Computed values

When CsAuO [Cmcm] is calculated with r2SCAN+rVV10, the volume is 29.2 Å³/atom. In the lab, CsAuO (I4/mmm) shows a volume of 26.54 Å³/atom (diffraction).

We ran hybrid DFT (HSE06) on CsNaTe [P6_3/mmc, #194] and found that its computed least direct gap is 2.67 eV.

We ran r2SCAN+D4 on BiNbSe2Br5 [F222, #22] and found that its density is 3.85 g/cm³ and its energy above competing phases is 61 meV/atom.

We ran DFT (r2SCAN) on Pb2CdF6 [P-3m1, #164] and found that its formation energy is -2.52 eV/atom.